Experiment gives MnSi (P213) a saturation magnetisation of 0.188 T (field-induced saturation, low temperature). Experiment gives MnSi (cubic B20, P213) an ordered moment of 0.4 μB (for Mn, 0 K).
Task: estimate the r2SCAN result for MnSi (space group Pnma).
Answer: largest atomic moment 2.61 μB, magnetisation 0.00 T and size of the spin polarisation at Fermi level 0.00 %

Task: estimate the r2SCAN result for Ba2CoSi (space group R3m).
Answer: largest atomic moment 1.67 μB, magnetisation 0.00 T, size of the spin polarisation at Fermi level 0.00 % and lead of parallel spins over the best other order -49 meV per magnetic atom

Q: What does r2SCAN give for intermetallic WZn2Ga (space group P4/mmm) (remark: the magnetic order is undecided)?
A: The largest atomic moment is 0.15 μB, the magnetisation is 0.00 T, the size of the spin polarisation at Fermi level is 0.00 % and the lead of parallel spins over the best other order is -1.7 meV per magnetic atom.

Task: estimate the r2SCAN result for ZnNi2O3(O2) (space group C2/m) (remark: the magnetic order is undecided).
Answer: largest atomic moment 1.18 μB, magnetisation 0.27 T, size of the spin polarisation at Fermi level 100 % and lead of parallel spins over the best other order 4 meV per magnetic atom

Task: estimate the r2SCAN result for intermetallic Pt2FeAl (space group I4/mmm).
Answer: largest atomic moment 3.18 μB, magnetisation 0.71 T, size of the spin polarisation at Fermi level 37 % and lead of parallel spins over the best other order 43 meV per magnetic atom

Q: What does r2SCAN give for Mn2GeO6 (space group P-31m)?
A: The largest atomic moment is 2.39 μB, the magnetisation is 0.00 T and the lead of parallel spins over the best other order is -25 meV per magnetic atom.

Q: What does r2SCAN give for MnScN (space group P4/nmm)?
A: The largest atomic moment is 3.51 μB, the magnetisation is 0.01 T, the size of the spin polarisation at Fermi level is 25 % and the lead of parallel spins over the best other order is -227 meV per magnetic atom.

Measurements on LaVO3 (Pnma) find an ordered moment of 1.2 μB (for V).
Q: What does r²SCAN+U give for GdFeO3-type LaVO3?
A: The largest atomic moment is 1.47 μB, the magnetisation is 0.00 T and the lead of parallel spins over the best other order is -25 meV per magnetic atom.